DFT (PBEsol) predicts that Hf5Mn4Co in P4/mmm has a volume of 15.2 Å³ per atom.

rigid-ion Morse (force field) predicts that Ba6ZrO8 in Fm-3m has a volume of 21.1 Å³ per atom.

r2SCAN meta-GGA gives cubic perovskite TlCdF3 (remark: doubtful: two programs disagree under PBEsol) a volume of 17.3 Å³ per atom.

BEEF-vdW predicts that B2 PtTi in Pm-3m (at 16 GPa) has a volume of 15.0 Å³ per atom. In experiments on PtTi (Pm-3m) at ambient pressure, the volume is 16.26 Å³/atom (diffraction).